Task: estimate the r2SCAN meta-GGA result for lacunar spinel V₄AlS₈ [F-43m, #216] (remark: doubtful: the cells may be in different spin or electronic states, so their differences needn't come from the stated change).
Answer: lattice parameter along the a axis 9.634 Å
Measurements on it find a = 9.656 Å (X-ray powder diffraction).